We ran r2SCAN meta-GGA on Mg4Hg3Sn (P4/mmm) and found that its K_0 is 55 GPa.
When ZrTi7V16O56 (R-3) is calculated with r2SCAN meta-GGA, the K_0 is 21 GPa.
When LaRhCu (Imma) is calculated with r2SCAN meta-GGA, the K_0 is 110 GPa.
When rhombohedral lanthanum aluminium oxide is calculated with r2SCAN+rVV10, the K_0 is 206 GPa. When it is measured, the bulk modulus is 190 GPa.
When CdGaSbTe (I212121) is calculated with r2SCAN+rVV10, the K_0 is 47 GPa.
We ran r2SCAN+U on Sr2FeUO6 (P2_1/c) and found that its K_0 is 119 GPa.
We ran r2SCAN+U on SnVO4 (P-1) and found that its K_0 is 211 GPa.
When LaDyO3 (Pnma) is calculated with r2SCAN meta-GGA, the K_0 is 148 GPa.
When Ga3SiCN3 (P3m1) is calculated with r2SCAN+rVV10, the K_0 is 208 GPa.
We ran r2SCAN+rVV10 on SC16 gallium monoarsenide (Pa-3) and found that its K_0 is 71 GPa. Experiment gives GaAs (zincblende, F-43m) a bulk modulus of 74.8 GPa.
We ran r2SCAN meta-GGA on Na3Ba3Au2 (P-62m) and found that its K_0 is 18 GPa.
We ran r2SCAN+rVV10 on Sc4TlS2 (Cmcm) and found that its K_0 is 90 GPa.
We ran r2SCAN meta-GGA on Ba2CaSeO6 (Fm-3m) and found that its K_0 is 123 GPa.
We ran r2SCAN+rVV10 on Mg3ZnTe4 (P-43m) and found that its K_0 is 41 GPa.
We ran r2SCAN meta-GGA on ScCoB4 (Pbam) and found that its K_0 is 235 GPa.
We ran r2SCAN+rVV10 on Al2SiTe (I-42d) and found that its K_0 is 60 GPa.
We ran r2SCAN meta-GGA on Ti2PtAl (I4/mmm) and found that its K_0 is 145 GPa.
We ran r2SCAN meta-GGA on LiMg24Ni7O32 (P4/mmm) and found that its K_0 is 174 GPa.
We ran r2SCAN meta-GGA on Sc2PdAg (P4/mmm) and found that its K_0 is 103 GPa.
We ran r2SCAN+rVV10 on IrCd7Zn8Sn16Sb32 (P-4) and found that its K_0 is 48 GPa.
We ran r2SCAN+rVV10 on CuSiPSe (R3m) and found that its K_0 is 92 GPa.
When HfZn4 (Imma) is calculated with r2SCAN meta-GGA, the K_0 is 107 GPa.
When YAgSe2 (P212121) is calculated with r2SCAN+rVV10, the K_0 is 59 GPa.
When YTa3N6 (Pnma) is calculated with DFT-LDA, the K_0 is 223 GPa.
When Ag8Cd4TiSi3Te8Se8 (C2) is calculated with r2SCAN+rVV10, the K_0 is 45 GPa.
We ran r2SCAN+rVV10 on Sr2Pt2Si (C2/c) and found that its K_0 is 77 GPa.
When YB12 (Fm-3m) is calculated with r2SCAN+rVV10, the K_0 is 225 GPa.
When CsBiCdTe3 (Cmcm) is calculated with r2SCAN+rVV10, the K_0 is 21 GPa.
We ran r2SCAN+rVV10 on Sm3TmO6 (Ia-3) and found that its K_0 is 149 GPa.
When Ni6MnO8 (Cmmm) is calculated with r2SCAN+U, the K_0 is 182 GPa.
When Mo3Si4 (I4/mmm) is calculated with GGA-PBEsol, the K_0 is 229 GPa.
When monoclinic silver orthovanadate is calculated with r2SCAN+rVV10, the K_0 is 79 GPa.